Calculated properties

Calculations on MgSeTeZn (I2_12_12_1) (under 8 GPa pressure) with PET-OMAD-S (machine-learned potential) (remark: without LO-TO splitting) yield a highest phonon wavenumber at q = 0 (without LO–TO splitting) of 339 1/cm.
Calculations on O2PdRb2 (Immm) with PBEsol yield a lowest q = 0 optical phonon frequency ν_opt (minus sign if imaginary) of 64.89 1/cm, a relative permittivity ε_r (electronic contribution, averaged over directions) of 4.638, an average κ_L at 300 K of 4.926 W/(m K), an isotopically pure lattice thermal conductivity κ_pure at 300 K, averaged over x, y and z of 4.997 W/(m K) and a static refractive index n(0) averaged over directions of 2.154.
Calculations on AcTe6Tl3Y2 (C2/m) with PBEsol yield a calculated energy gap of 0.5 eV.
With rMS-RPBEl, we obtain for AlTi3 (Fmmm) an electronic DOS in a window of about ±0.4 eV centered on the Fermi energy of 1.052 states/eV per atom.
With BEEF-vdW, we obtain for Co2In2Sr (I4/mmm) a heat of formation of 0.1 eV/atom.
In experiments on NbO4Sc (monoclinic wolframite-type, P2/c), the band gap is 4.8 eV (powder, UV-vis diffuse reflectance). Calculations on NbO4Sc (Pnc2) with BLYP+U yield a calculated energy gap of 3.4 eV.
With PBEsol, we obtain for C2TaTi (Pmmn) a bulk resistivity at room temperature of 14 μΩ·cm.
Calculations on AlCo3Ga2 (P4/mmm) with PBEsol yield an electronic DOS in a window of about ±0.2 eV centered on the Fermi energy of 0.629 states/eV per atom, a G_VRH of 92.22 GPa, a Hill Young's modulus E_H of 239.7 GPa, a C11 of 268.1 GPa, a C12 of 167.8 GPa and a C13 of 161.5 GPa.
With PBEsol, we obtain for FeNbRu2 (I4/mmm) a cell volume per atom of 14 Å^3/atom.
With PET-OMAD-S+D3(BJ) (machine-learned potential), we obtain for CNH6F (R3m) (biaxial ε_∥ = +1.5%, (0001) plane) a cell volume per atom of 8 Å^3/atom.
Calculations on FeOSc3 (Pm-3m) (biaxial ε_∥ = -0.5%, (111) plane) with AM05 yield an electronic DOS in a window of about ±0.2 eV centered on the Fermi energy of 1.204 states/eV per atom, a spin polarization near E_F of 16.35 % and a max. atomic spin moment m_s of 2.306 μ_B.
Calculations on IrMo (Cmmm) with optB86b-vdW (remark: doubtful: it includes the strain energy of another functional's geometry) yield a heat of formation of -0.2 eV/atom.
With PBEsol, we obtain for GeSn2SiO8 (Cmm2) a hole effective mass m_h* harmonically averaged over directions of 1.476 mₑ, a G_VRH of 116.6 GPa, a Hill Young's modulus E_H of 296.8 GPa, a ν_VRH of 0.273 and a longitudinal sound velocity v_l (polycrystalline) of 7.731 km/s.
With LDA, we obtain for BiSb3Te4S2 (Pm) a mixing enthalpy with respect to R-3m Bi2Te2S and R-3m Sb2Te2S of 2.093 meV atom⁻¹.
Calculations on As3Ga2PSb2 (Pmm2) with PET-OMAD-S (machine-learned potential) yield a heat of formation of 0.1 eV/atom.
With PBEsol, we obtain for AlAsGa2InSb3 (Amm2) a longitudinal sound velocity v_l (polycrystalline) of 4.134 km/s, a shear sound speed (polycrystalline) of 2.306 km/s and an elastic-constant Debye temperature T_D of 249.9 K.
With r²SCAN+rVV10, we obtain for Cd3HgSTe3 (P3m1) (remark: doubtful: the gap is so narrow that the bands may be inverted) an electron effective mass m* of 0.05 mₑ.
When CrSi2 (P6222) is measured, the band gap is 0.35 eV (C40 hexagonal, indirect). Calculations on hexagonal CrSi2 with LDA yield a calculated energy gap of 0.3 eV.
With PET-MAD-S 1.6 (machine-learned potential), we obtain for Bi2Ca2SSr2 (I4/mmm) a heat of formation of -1.5 eV/atom.
In the lab, KNi2Se2 (I4/mmm) at ambient pressure shows a = 3.909, c = 13.412 Å (300 K, diffraction). Calculations on KNi2Se2 (I4/mmm) (under 4 GPa pressure) with PBEsol yield a unit cell dimension a of 3.823 Å, a lattice parameter c of 12.21 Å, a crystal density of 5.852 g/cc, a mean nearest-neighbour distance of 2.501 Å, a shortest Ni–neighbor distance in the first coordination shell of 2.323 Å and a longest Ni–neighbour distance in the first coordination sphere of 2.323 Å.
With HSE06, we obtain for SiV (Pnma) an electronic DOS in a window of about ±0.2 eV centered on the Fermi energy of 0.512 states/eV per atom.
In the lab, unstrained IrTi (P4/mmm) shows a volume of 15.21 Å³/atom (diffraction). With PBEsol, we obtain for IrTi (Cmmm) (biaxial ε_∥ = +0.75%, (001) plane) a cell volume per atom of 15 Å^3/atom.
With HSE06, we obtain for D03 Mn3Ga (Fm-3m) (remark: not the ground state; doubtful; without LO-TO splitting) a highest phonon wavenumber at q = 0 (without LO–TO splitting) of 225 1/cm.
Calculations on HfNb3CN2 (Imm2) with r2SCAN yield an electron-phonon coupling strength λ of 0.752 and an electronic mean free path at T = 300 K of 3.342 nm.
Calculations on B2 CoGa (Pm-3m) (+4.5% shear strain between [001] and [110]) with HSE06 yield a calculated energy gap of 0.0 eV.
Calculations on HI2Nd (P6_3/mmc) (constrained to the LaHI2 lattice) with SCAN+rVV10 yield a max. atomic spin moment m_s of 2.715 μ_B.
With r²SCAN+D3(BJ)-ATM, we obtain for Ag2GaSiSr (I4mm) a c-axis resistivity scaling figure of merit (ρ_0λ) of 10.71 10⁻¹⁶ Ω m².
With r²SCAN+D3(BJ), we obtain for PdPt5 (Cmmm) ([001]–[100] shear strain: +4.5%) an electronic DOS in a window of about ±0.2 eV centered on the Fermi energy of 1.614 states/eV per atom, a strain-induced change in total energy of 7.001 meV atom⁻¹ and a tangential stress of 3.539 GPa.
With r2SCAN, we obtain for Sc2InP (C2/m) a cell volume per atom of 22 Å^3/atom.
Calculations on CdLiNaO2 (P3m1) with PBEsol (remark: doubtful) yield a static dielectric constant ε_0 of 11.
Calculations on Ga2STe4 (C2/m) with HSE06+D3(BJ) yield a heat of formation of -0.2 eV/atom.
With PBEsol, we obtain for Cs2MgPbSSe3 (Cm) a hole effective mass m_h* harmonically averaged over directions of 0.558 mₑ, a G_VRH of 10.69 GPa, a Hill Young's modulus E_H of 27.35 GPa, a maximum phonon frequency at Γ (simulation cell) of 299.4 1/cm, a mixing enthalpy with respect to I-42m Cs2MgPbSe4 and I-42m Cs2MgPbS4 of 1.651 meV atom⁻¹ and a ν_VRH of 0.279.